{"compound": "scheelite strontium tungsten oxide", "space_group": "I4_1/a", "system": "Te_W, 1 in 10", "method": "r2SCAN meta-GGA", "computed maximum bandgap in the neighbourhood of the Fermi energy [eV]": 4.036, "computed energy gap between occupied and unoccupied states [eV]": 4.036}
{"compound": "K3Ta2FeO9", "space_group": "P-3m1", "system": "neutral Ta vacancy, 30-atom cell", "method": "HSE06 hybrid DFT", "computed maximum bandgap in the neighbourhood of the Fermi energy [eV]": 0.661, "computed energy gap between occupied and unoccupied states [eV]": 0.000, "cell spin magnetic moment [μ_B]": 11, "maximum spin magnetic moment on a single atom [μ_B]": 2.592}
{"compound": "CuCaAs", "space_group": "P6_3/mmc", "system": "Ge_As, 1 in 8", "method": "HSE06 hybrid DFT", "computed maximum bandgap in the neighbourhood of the Fermi energy [eV]": 0.301, "computed energy gap between occupied and unoccupied states [eV]": 0.000}
{"compound": "H6AlO4I", "space_group": "C2/c", "system": "Hg_Al, 1 in 4", "method": "HSE06 hybrid DFT", "computed maximum bandgap in the neighbourhood of the Fermi energy [eV]": 4.101, "computed energy gap between occupied and unoccupied states [eV]": 0.553, "cell spin magnetic moment [μ_B]": 1, "maximum spin magnetic moment on a single atom [μ_B]": 0.259}
{"compound": "yttrium selenide fluoride", "space_group": "Pnma", "system": "neutral Vac_Se, 24-atom cell", "method": "HSE06 hybrid DFT", "computed maximum bandgap in the neighbourhood of the Fermi energy [eV]": 1.941, "computed energy gap between occupied and unoccupied states [eV]": 0.773}
{"compound": "ScSbSeTe2", "system": "Br substituting for Se in a sheet, 1 in 4", "method": "HSE06 hybrid DFT", "computed maximum bandgap in the neighbourhood of the Fermi energy [eV]": 1.479, "computed energy gap between occupied and unoccupied states [eV]": 0.000}
{"compound": "calcium silicon nitride", "space_group": "Pna2_1", "system": "P_N (site 1 of 2), 1 in 16", "expt.": "undoped CaSiN2 (orthorhombic, Pbca): optical gap = 4.16 eV (powder, diffuse reflection spectrum)", "method": "BLYP", "computed maximum bandgap in the neighbourhood of the Fermi energy [eV]": 3.341, "computed energy gap between occupied and unoccupied states [eV]": 3.341}
{"compound": "SnCdAg2S2Se2", "space_group": "Fmm2", "method": "HISS", "computed maximum bandgap in the neighbourhood of the Fermi energy [eV]": 1.421, "computed energy gap between occupied and unoccupied states [eV]": 1.421}
{"compound": "Cu2HgSnS4", "space_group": "I-42m", "expt.": "optical gap = 0.9 eV (at an unstated temperature)", "method": "r2SCAN0", "remark": "doubtful: the step to a band edge, which was taken from another method's bands, may not hold here", "computed maximum bandgap in the neighbourhood of the Fermi energy [eV]": 1.653, "computed energy gap between occupied and unoccupied states [eV]": 1.653}
{"compound": "Ba2BiTaO6", "space_group": "R-3", "system": "Pb substituting for Bi, 1 in 4", "expt.": "Ba2BiTaO6 (R-3): band gap = 3.2 eV (film, 40 nm, optical absorption)", "method": "HSE06 hybrid DFT", "remark": "doubtful: a missing or small moment may come from starting with too little spin, or none", "computed maximum bandgap in the neighbourhood of the Fermi energy [eV]": 2.136, "computed energy gap between occupied and unoccupied states [eV]": 0.000, "cell spin magnetic moment [μ_B]": 0.000, "maximum spin magnetic moment on a single atom [μ_B]": 0.000}
{"compound": "Tl2ScLaSe4", "space_group": "P2/m", "method": "HSE06 hybrid DFT", "computed maximum bandgap in the neighbourhood of the Fermi energy [eV]": 1.472, "computed energy gap between occupied and unoccupied states [eV]": 1.472}
{"compound": "In3Ga5P8", "space_group": "Amm2", "method": "r2SCAN+SOC", "computed maximum bandgap in the neighbourhood of the Fermi energy [eV]": 1.536, "computed energy gap between occupied and unoccupied states [eV]": 1.536}
{"compound": "Cd3PbS4", "space_group": "Pm", "method": "AM05", "computed maximum bandgap in the neighbourhood of the Fermi energy [eV]": 0.982, "computed energy gap between occupied and unoccupied states [eV]": 0.982}
{"compound": "chalcopyrite silver indium diselenide", "system": "Hg_In, 1 in 10", "expt.": "undoped AgInSe2 (chalcopyrite, I-42d): band gap = 1.24 eV", "method": "HSE06 hybrid DFT", "computed maximum bandgap in the neighbourhood of the Fermi energy [eV]": 0.874, "computed energy gap between occupied and unoccupied states [eV]": 0.000}
{"compound": "GaAl5P6", "space_group": "P-4m2", "system": "neutral P vacancy (site 2 of 3), 48-atom cell", "method": "HSE06 hybrid DFT", "remark": "doubtful", "computed maximum bandgap in the neighbourhood of the Fermi energy [eV]": 1.230, "cell spin magnetic moment [μ_B]": 1}
{"compound": "HfVF6", "space_group": "Fm-3m", "method": "DD-PBE0", "computed maximum bandgap in the neighbourhood of the Fermi energy [eV]": 5.828, "computed energy gap between occupied and unoccupied states [eV]": 5.828, "maximum spin magnetic moment on a single atom [μ_B]": 2.732}
{"compound": "AgScSe2", "space_group": "P-42_1m", "system": "neutral Vac_Sc, 32-atom cell", "method": "HSE06 hybrid DFT", "computed maximum bandgap in the neighbourhood of the Fermi energy [eV]": 1.474, "computed energy gap between occupied and unoccupied states [eV]": 0.000}
{"compound": "arsenopyrite-type iridium dinitride", "method": "DD-PBE0", "computed maximum bandgap in the neighbourhood of the Fermi energy [eV]": 0.746, "computed energy gap between occupied and unoccupied states [eV]": 0.746}
{"compound": "wolframite-type zinc molybdenum oxide", "system": "Na_Mo, 1 in 4", "expt.": "undoped ZnMoO4 (wolframite, P2/c): band gap = 3.22 eV", "method": "HSE06 hybrid DFT", "remark": "doubtful: the cell may not be fully relaxed", "computed maximum bandgap in the neighbourhood of the Fermi energy [eV]": 1.190}
{"compound": "CdSiPAs", "space_group": "I2_12_12_1", "system": "Bi_As, 10% Bi", "method": "HSEsol+SOC", "computed maximum bandgap in the neighbourhood of the Fermi energy [eV]": 1.502, "computed energy gap between occupied and unoccupied states [eV]": 1.502}
{"compound": "Sn2HfSiO6", "space_group": "R3", "system": "neutral Sn interstitial, 40-atom cell", "method": "HSE06 hybrid DFT", "computed maximum bandgap in the neighbourhood of the Fermi energy [eV]": 1.298, "computed energy gap between occupied and unoccupied states [eV]": 0.513, "maximum spin magnetic moment on a single atom [μ_B]": 0.222}
{"compound": "Ca3TeO6", "space_group": "P21/c", "system": "Ag substituting for Ca (6-fold site), 1 in 12", "method": "HSE06 hybrid DFT", "computed maximum bandgap in the neighbourhood of the Fermi energy [eV]": 2.789, "computed energy gap between occupied and unoccupied states [eV]": 1.606, "cell spin magnetic moment [μ_B]": 1, "maximum spin magnetic moment on a single atom [μ_B]": 0.514}
{"compound": "TaLa2NaO6", "space_group": "R3", "system": "S_O (site 1 of 2), 1 in 24", "method": "TASK", "computed maximum bandgap in the neighbourhood of the Fermi energy [eV]": 4.726, "computed energy gap between occupied and unoccupied states [eV]": 4.726}
{"compound": "Pb4Zr3TiO12", "space_group": "Cm", "method": "evGW@r2SCAN", "computed maximum bandgap in the neighbourhood of the Fermi energy [eV]": 4.111, "computed energy gap between occupied and unoccupied states [eV]": 4.111}
{"compound": "HgCd4Mg2Se7", "space_group": "R3m", "system": "P_Se (site 3 of 7), 1 in 28", "method": "HSE06 hybrid DFT", "remark": "doubtful", "computed maximum bandgap in the neighbourhood of the Fermi energy [eV]": 1.065, "cell spin magnetic moment [μ_B]": 0.000, "maximum spin magnetic moment on a single atom [μ_B]": 0.000}
{"compound": "double perovskite NbCoSr2O6", "space_group": "Fm-3m", "system": "neutral Sr_Nb, 40-atom cell", "method": "HSE06 hybrid DFT", "computed maximum bandgap in the neighbourhood of the Fermi energy [eV]": 1.482, "computed energy gap between occupied and unoccupied states [eV]": 1.482, "cell spin magnetic moment [μ_B]": 8.997, "maximum spin magnetic moment on a single atom [μ_B]": 2.352}
{"compound": "InGa2P3", "space_group": "R3", "system": "neutral In-on-Ga antisite (site 1 of 2), 24-atom cell", "method": "PBEsol+D3", "computed maximum bandgap in the neighbourhood of the Fermi energy [eV]": 0.817, "computed energy gap between occupied and unoccupied states [eV]": 0.817}
{"compound": "chalcopyrite CuBSe2", "system": "Li_Cu, 1 in 10", "method": "rMS-RPBEl", "computed maximum bandgap in the neighbourhood of the Fermi energy [eV]": 1.650, "computed energy gap between occupied and unoccupied states [eV]": 1.650}
{"compound": "ordered ZnS0.25Se0.75", "space_group": "P-4m2", "system": "Al_Zn (next to 4 Se), 1 in 16", "method": "DFT-LDA", "computed maximum bandgap in the neighbourhood of the Fermi energy [eV]": 1.132, "computed energy gap between occupied and unoccupied states [eV]": 0.000}
{"compound": "VSb2Se4", "space_group": "C2/m", "system": "neutral Va_Sb (site 1 of 2), 28-atom cell", "method": "HISS", "remark": "doubtful", "computed maximum bandgap in the neighbourhood of the Fermi energy [eV]": 0.672}
{"compound": "lithium hexafluorotitanate", "space_group": "P-31m", "method": "DSH", "computed maximum bandgap in the neighbourhood of the Fermi energy [eV]": 10.58, "computed energy gap between occupied and unoccupied states [eV]": 10.58}
{"compound": "AlGaBN3", "space_group": "P2_1", "method": "CAM-B3LYP", "computed maximum bandgap in the neighbourhood of the Fermi energy [eV]": 8.806, "computed energy gap between occupied and unoccupied states [eV]": 8.806}